Simulation summary

formula & symmetry & case & method & calculated electronic band gap [eV] & measured \\
\hline
AgIn & C2/m & (100) surface, 9.8 Å film & vdW-DF-C09 & 0.0 & - \\
InGa2As2Sb & P3m1 & (11-20) surface, 6.3 Å film & DFT-LDA & 0.2 & - \\
Cu2ZrWO6 & #148 & (11-20) surface, 7.8 Å film & DFT (PBEsol) & 1.0 & - \\
TiAl & #12 & (001) surface, 8.6 Å film & DFT (PBEsol) & 0.0 & bulk TiAl (P4/mmm): band gap 0 eV (metallic, no gap) \\
ordered GaP0.5As0.5 & #5 & - & PBE0 & 2.3 & GaP0.5As0.5 (alloy, F-43m): band gap 2.0 eV (300 K) \\
YBi2SbS6 & Cm & sheet, 1 layer & optB86b-vdW & 1.1 & - \\
InScAl2O6 & #14 & (010) surface, 7.7 Å film & HSE06 hybrid DFT & 4.0 & - \\
ZrTi4N5 & Immm & (001) surface, 22.8 Å film & DFT (PBEsol) & 0.0 & - \\
Li3Sb & #221 & (111) surface, 9.5 Å film & DFT-LDA & 0.0 & bulk Li3Sb (α, Na3As type, P63/mmc): band gap 1.0 eV (thermal gap, approximate) \\
ordered ZnSe0.5S0.5 & #3 & - & r2SCAN meta-GGA & 1.7 & - \\
GeBi2I2 & #166 & two-dimensional (2D) nanosheet, 2 layers & PBE+D3(BJ) & 0.0 & - \\
TiSi & - & (010) film, about 13 Å thick, with Ta for the outermost Ti & LDA (VWN) & 0.0 & - \\
ordered Mg0.5Hg0.5O & #5 & - & HSE06 hybrid DFT & 1.2 & - \\
hcp Pb & #194 & (0001) surface, 14.6 Å film & SCAN & 0.0 & bulk Pb (phase not stated): band gap 0 eV (a metal, no gap) \\
Sb2SSeTe & #160 & two-dimensional (2D) nanosheet, 3 layers & DFT-LDA & 0.2 & - \\
Ag & #166 & (0001) surface, 4.7 Å film & r2SCAN meta-GGA & 0.0 & bulk Ag (phase not stated): band gap 0 eV (a metal, no gap) \\
RhCuAl2 & P4/mmm & (110) surface, 4.2 Å film & DFT (PBE) & 0.0 & - \\
AgTiGe & - & (10-10) film, about 12 Å thick (on the ordered crystal's own axes), with Tl for the outermost Ag & DFT (PBE) & 0.0 & - \\
NbSeSBr2 & #12 & two-dimensional (2D) nanosheet, 2 layers & HSE06@PBE & 1.9 & - \\
Mg2TiGeO6 & #146 & - & HSE06 hybrid DFT & 4.8 & - \\
TiSi2 & - & slab model of the (001) surface, about 7 Å thick, with Al for the outermost Si & DFT (PBEsol) & 0.0 & - \\
InAs & - & slab model of the (110) surface, about 9 Å thick, with N for the outermost As & DFT (PBEsol) & 0.2 & - \\
ordered Sn0.75Ge0.25O & #4 & two-dimensional (2D) nanosheet, 1 layer & PBE0@PBE & 3.8 & - \\
β-Si3N4 & P63/m & (0001) surface, 4.4 Å film & DFT-LDA & 1.3 & bulk Si3N4 (amorphous): band gap 5.0 eV (approximate value) \\
Al2In2BP5 & #8 & (010) surface, 3.8 Å film & DFT (PBE) & 1.8 & - \\
Sc5InN6 & #12 & - & HSE06 hybrid DFT & 1.6 & - \\
Sc2Ge2SeS4 & #156 & - & PBE0 & 2.0 & - \\
1T-HfSe2 & #164 & two-dimensional (2D) nanosheet, 3 layers & HSE06@PBE & 1.3 & bulk HfSe2 (P-3m1): band gap 1.1 eV \\
ZnSnBr6 & R3 & sheet, 1 layer & PBE+D3(BJ) & 2.0 & - \\
rock-salt PbTe & - & (001) surface, 16.4 Å film & HSE06 hybrid DFT & 1.3 & bulk PbTe (Fm-3m): band gap 0.3 eV (298 K) \\
tetragonal SiS2 & I-42d & - & DFT (PBEsol) & 3.2 & - \\
ordered Ga0.75Al0.25P0.75As0.25 & #160 & (11-20) surface, 9.7 Å film & SCAN & 1.1 & - \\